According to DFT (PBE), B2GaTi3 [P2/m, no. 10] has a total magnetic moment per atom of 0.0 Bohr magnetons per atom.
According to HSE06 hybrid DFT, O20SrV8 [P2, no. 3] has an atomic volume of 15 Å3/atom.
At the r2SCAN meta-GGA level, Ba2K5MnSi2 [Amm2, no. 38] shows a highest magnetic moment on any atom of 3.89 Bohr magnetons, a μ0M of 0.00 T, an absolute value of the spin polarization at EF of 10 % and an E(lowest non-FM order) − E(FM) of -166 meV per magnetic atom.
According to r2SCAN meta-GGA, Bi4Cl2I2O16Te2 [Cc, no. 9] has an atomic volume of 17 Å3/atom. Experimentally, it has a volume of 16.33 Å³/atom (293 K, diffraction).
At the r2SCAN meta-GGA level, Be4NbZr [F-43m, no. 216] shows a total magnetic moment per atom of 0.0 Bohr magnetons per atom.
At the r2SCAN meta-GGA level, EuNbO4 [I41/amd, no. 141] shows a ΔEf of -3.0 eV atom⁻¹.
At the r2SCAN+rVV10 fit to orders level, CaCrSb [P4/nmm, no. 129] (transition: Néel) shows a θCW (fit to energies of magnetic configurations) of -1980 K, a magnon band width W_mag (fit to spin configurations) of 156 meV and a spin-wave velocity (total-energy mapping) of 45.9 km/s.
According to r2SCAN meta-GGA, F6SiV [Fm-3m, no. 225] has a total magnetic moment per atom of 0.0 Bohr magnetons per atom.
According to r2SCAN meta-GGA, FeIr5Mn3Sc [I41md, no. 109] has a highest magnetic moment on any atom of 3.64 Bohr magnetons, a μ0M of 0.00 T, an absolute value of the spin polarization at EF of 0.0 % and an E(lowest non-FM order) − E(FM) of -284 meV per magnetic atom.
According to r2SCAN meta-GGA, K3BP2 [C2/c] has a ΔEf of -0.6 eV atom⁻¹.
At the r2SCAN meta-GGA level, K2Te2Zn [Ibam, no. 72] shows a ΔEf of -1.1 eV atom⁻¹.
According to DFT (PBE), Se2W [R3m, no. 160] has a total magnetic moment per atom of 0.0 Bohr magnetons per atom.
According to DFT (PBE), PbTiZr2 [P42/mmc, no. 131] has a total magnetic moment per atom of 0.1 Bohr magnetons per atom.
According to r2SCAN+rVV10, CsAlCl4 [I41/a] has a ΔEf of -2.1 eV atom⁻¹.
At the r2SCAN meta-GGA level, AsAuEu [P63/mmc, no. 194] shows a density ρ of 9.92 g cm⁻³, a decomposition energy ΔEd (compound minus competing phases) of -126 meV atom⁻¹, a cohesive energy of the solid of 3.88 eV atom⁻¹ and an electronic density of states at the Fermi level N(EF) of 0.14 per eV per atom.
At the evGW0 level, RbSnClF2 [Cm] shows a calculated E_gap of 5.8 eV.
According to r2SCAN+rVV10, CaEu2H6 [I4/mmm, no. 139] (remark: the magnetic order is undecided) has a highest magnetic moment on any atom of 6.54 Bohr magnetons, a μ0M of 1.28 T, an absolute value of the spin polarization at EF of 86 % and an E(lowest non-FM order) − E(FM) of 0.0 meV per magnetic atom.
According to r2SCAN meta-GGA, HfMoO4(TeO3) [P21/c] (no spin) has a ΔEf of -2.3 eV atom⁻¹.
At the r2SCAN meta-GGA level, Be2NbNi2 [I4/mmm, no. 139] shows an atomic volume of 11 Å3/atom.
At the HSE06 hybrid DFT level, Cl7O8Ta5 [Cmmm, no. 65] shows a calculated min. direct gap of 1.88 eV.
At the r2SCAN+rVV10 level, GdSbSc [P4/nmm, no. 129] shows a highest magnetic moment on any atom of 7.34 Bohr magnetons, a μ0M of 0.07 T, an absolute value of the spin polarization at EF of 42 % and an E(lowest non-FM order) − E(FM) of -38 meV per magnetic atom.
According to HSEsol, ILi5Te2 [R3m, no. 160] has a calculated min. direct gap of 3.73 eV and a density ρ of 3.54 g cm⁻³.
According to r2SCAN meta-GGA, Ac2CdTe4 [Fd-3m, no. 227] has an ion-clamped dielectric constant (r²SCAN) of 7.05.
According to r2SCAN+U, CuO4U [P21/c, no. 14] has a ΔEf of -2.4 eV atom⁻¹.
According to r2SCAN meta-GGA, CsKO2 [Imm2] has a calculated E_gap of 2.3 eV.
According to r2SCAN+U, NiO6Sr2Ta [C2/c, no. 15] has a calculated min. direct gap of 0.25 eV.
According to r2SCAN+rVV10, AgCl6Cs2Tc [Fm-3m, no. 225] has a highest magnetic moment on any atom of 1.43 Bohr magnetons.
According to r2SCAN meta-GGA, Ba2O6SnTc [Fm-3m, no. 225] has an atomic volume of 14 Å3/atom.
According to DFT (PBE), Co6Fe4PdZr [P4/mmm, no. 123] has a highest magnetic moment on any atom of 2.81 Bohr magnetons, a μ0M of 1.51 T, an absolute value of the spin polarization at EF of 25 % and an E(lowest non-FM order) − E(FM) of 111 meV per magnetic atom.
At the r2SCAN meta-GGA level, BaCoN [P42/mmc, no. 131] shows a total magnetic moment per atom of 0.0 Bohr magnetons per atom.
According to r2SCAN meta-GGA, Cs2NiP2 [Cmcm] has an atomic volume of 30 Å3/atom.
At the DFT (PBE) level, Au2Ho [I4/mmm, no. 139] shows a bulk modulus of 102 GPa.